{"compound": "trigonal cesium tin chloride (Cs2SnCl6)", "space_group": "P-3m1", "system": "neutral V_Cl center, 27-atom cell, from the pure elements", "method": "r2SCAN+D3(BJ)", "remark": "doubtful: it includes the strain energy of another functional's geometry", "defect formation energy [eV]": 2.5}
{"compound": "Sb2SeTe2", "space_group": "P-1", "method": "r2SCAN+D3(BJ)", "remark": "doubtful: the gap is so narrow that the bands may be inverted", "mh* (harmonic average over directions) [m0]": 0.106}
{"compound": "tetragonal H1 N1 Ra1", "space_group": "I4mm", "system": "neutral H_i center, 24-atom cell, from the pure elements", "method": "HSE06 hybrid DFT", "remark": "doubtful: it includes the strain energy of another functional's geometry", "defect formation energy [eV]": 1.7}
{"compound": "monoclinic hafnium palladium silicide (HfPdSi)", "space_group": "P21/m", "method": "r2SCAN meta-GGA", "DOS near EF (about ±0.4 eV) [states/eV per atom]": 0.282}
{"compound": "6R-TaSe2", "space_group": "R3m", "system": "P_Se center (site 4 of 4), 25% P", "method": "r2SCAN+D3(BJ)", "DOS near EF (about ±0.4 eV) [states/eV per atom]": 0.387}
{"compound": "Ge2Si2C", "space_group": "Imm2", "system": "(100) surface, 5.4 Å film", "method": "GGA-PBEsol", "surface energy per unit area [J m-2]": 1.2}
{"compound": "lead fluoride (PbF3)", "system": "(001)-oriented film, about 9 Å thick", "method": "r2SCAN meta-GGA", "E_vac − E_CBM [eV]": 5.4}
{"compound": "triclinic Cd3 Pb3 S5 Se1", "space_group": "P1", "system": "neutral S_Pb center (site 1 of 3), 24-atom cell", "method": "r2SCAN meta-GGA", "calculated widest DOS gap near the Fermi level EF [eV]": 1.051, "calculated occupied-unoccupied gap [eV]": 1.051}
{"compound": "FeB4", "space_group": "Pnnm", "expt.": "volume 7.28 Å³/atom (diffraction)", "method": "HISS", "cell volume per atom [Å³ per atom]": 7}
{"compound": "tetragonal MgGa2Al2 intermetallic", "space_group": "I4/mmm", "system": "(100) slab, 10.3 Å film", "method": "HISS", "remark": "doubtful", "DOS near EF (about ±0.2 eV) [states/eV per atom]": 0.310}
{"compound": "monoclinic In2 N1 O2 P1 Zn2", "space_group": "Pm", "method": "GGA-PBEsol", "ΔHf [eV/atom]": -0.7}
{"compound": "In4GeS3", "space_group": "Pmmn", "system": "(100) surface, 8.3 Å film", "method": "r2SCAN+rVV10", "calculated E_gap [eV]": 0.0}
{"compound": "tetragonal Mg2MnAu9 intermetallic", "space_group": "P4/mmm", "system": "neutral V_Au center (site 1 of 4), 24-atom cell, from the pure elements", "method": "r2SCAN meta-GGA", "defect formation energy [eV]": 0.7}
{"compound": "wurtz-stannite Cu2CdSiS4", "system": "Ti_Cd center, 1 in 4", "method": "PBEsol+DMFT", "largest local d moment surviving at long times in the paramagnet [μB]": 1.920, "largest instantaneous d-electron local moment [μB]": 2.104}
{"compound": "tetragonal TaFePt2 intermetallic", "space_group": "P4/mmm", "system": "neutral V_Pt center, 32-atom cell, from the pure elements", "method": "GGA-PBEsol", "defect formation energy [eV]": 2.9}
{"compound": "cubic Cu1 O6 Po1 Ra2", "space_group": "Fm-3m", "system": "Sb_Po center, 1 in 4", "method": "r2SCAN meta-GGA", "unit cell dimension a [Å]": 8.338, "mean distance between the dopant and its 6 nearest neighbours [Å]": 2.025, "lattice volume change on a per-atom basis [%]": -1.404}
{"compound": "tetragonal hafnium germanide (Hf2Ge)", "space_group": "I4/mcm", "system": "Bi_Ge center, 1 in 8", "method": "GGA-PBEsol", "DOS near EF (about ±0.4 eV) [states/eV per atom]": 0.417}
{"compound": "tetragonal strontium telluride (SrTe3)", "space_group": "P-421m", "system": "(100) slab, 11.6 Å film", "method": "r2SCAN meta-GGA", "surface energy per unit area [J m-2]": 0.2}
{"compound": "orthorhombic As2 La3 S1", "space_group": "Immm", "method": "r2SCAN meta-GGA", "unit cell dimension a [Å]": 4.318, "b-axis length [Å]": 6.101, "unit-cell edge length c [Å]": 12.92, "ρ_calc [g/cc]": 5.839, "mean NN distance [Å]": 3.048, "min. internuclear distance [Å]": 3.046}
{"compound": "cubic C1 Lu8 N1 O6", "space_group": "Fm-3m", "method": "SOGGA", "DOS near EF (about ±0.4 eV) [states/eV per atom]": 0.271}
{"compound": "Au5Cu4Al", "space_group": "P4/mmm", "method": "r2SCAN+SOC", "DOS near EF (about ±0.4 eV) [states/eV per atom]": 0.278}
{"compound": "PtPd9Zn2", "space_group": "P4/mmm", "system": "neutral Pd vacancy (site 3 of 4), 48-atom cell, from the pure elements", "method": "PET-OMAD-S (machine-learned potential)", "defect formation energy [eV]": 1.2}
{"compound": "orthorhombic hafnium selenide (HfSe2)", "space_group": "Pca21", "method": "GGA-PBEsol", "ΔHf [eV/atom]": -1.2}
{"compound": "tetragonal Fe2Co3Pd3 intermetallic", "space_group": "P-4m2", "system": "Au_Co center (next to 2 Co, 4 Fe and 6 Pd), 1 in 12", "method": "GGA-PBEsol", "unit cell dimension a [Å]": 3.706, "unit-cell edge length c [Å]": 7.338, "mean distance between the dopant and its 12 nearest neighbours [Å]": 2.678, "lattice volume change on a per-atom basis [%]": 1.766}